{"compound": "FeAl2O4", "space_group": "Fd-3m", "method": "MS2", "lattice constant a [Å]": 8.133, "experiment": "a = 8.12 Å (H1_1 (spinel type), diffraction)"}
{"compound": "Heusler FeCo₂Ge", "space_group": "Fm3̄m, cubic", "method": "r2SCANh", "lattice constant a [Å]": 5.696, "experiment": "a = 5.751 Å (polycrystal, XRD)"}
{"compound": "antifluorite dimagnesium germanide", "method": "optB86b-vdW", "lattice constant a [Å]": 6.376, "experiment": "a = 6.38 Å (antifluorite, 298 K)"}
{"compound": "Sc5Ga3", "space_group": "P63/mcm", "method": "r2SCAN+D3", "volume [Å³/atom]": 20.6}
{"compound": "Mn3O4", "space_group": "I41/amd", "method": "LAK", "spin moment of Mn [μB]": 4.00, "experiment": "ordered moment = 3.78 μB (hausmannite, for Mn, 29 K, tetrahedral A site)"}
{"compound": "cubic indium monoarsenide", "space_group": "F4̄3m, cubic", "method": "vdW-DF-cx", "TO phonon at Γ [cm⁻¹]": 208, "experiment": "zone-centre TO phonon = 27 meV, or 218 cm⁻¹ (zincblende)"}
{"compound": "C15 Cr₂Nb", "method": "HSEsol", "volume [Å³/atom]": 13.2, "experiment": "volume = 14.13 Å³/atom (diffraction)"}
{"compound": "CdEr₂S₄", "space_group": "Fd3̄m, cubic", "method": "B3LYP", "volume [Å³/atom]": 25.8, "experiment": "volume = 24.42 Å³/atom (diffraction)"}